compound & symmetry & system & method & remark & result & experiment \\
\hline
TlBeAsS3 & Cmce & - & r2SCAN+rVV10 & - & formation energy -0.59 eV/atom & - \\
L12 ScPt3 & - & - & r2SCAN+rVV10 & - & formation energy -1.12 eV/atom & formation enthalpy -380 kJ/mol \\
Sr3Ca3(BO3)4 & R32 & - & DFT (r2SCAN) & - & density 3.70 g/cm³; energy above competing phases 14 meV/atom; cohesive energy 6.31 eV/atom & - \\
CsCl-type CaPd & Pm-3m & (110) surface & DFT (PBE) & - & work function 3.14 eV & - \\
strontium trisulfide & P-421m & - & DFT (r2SCAN) & - & volume 22.6 Å³/atom & - \\
sodium-doped SnSe with a dopant concentration of 10^18.15 cm⁻³, annealed at 275 °C after growth at 400 °C, an anion share of 1 and a hydrogen partial pressure of 10^−2.5 bar & - & - & VASP (PBEsol) & in holes, at the solubility limit & log10 of the doping limit per cm³ 20.50 & - \\
(2/3 ML Sb + 1/3 ML H)/Si(111) under an applied strain of +1.4% & - & - & DFT (PBEsol) & - & grafting energy -0.530 eV per site & - \\
Cs4NaGdO4 & I222 & - & DFT (r2SCAN) & the magnetic order is undecided & largest atomic moment 6.80 μB; magnetisation 0.33 T; lead of parallel spins over the best other order -0.1 meV per magnetic atom & - \\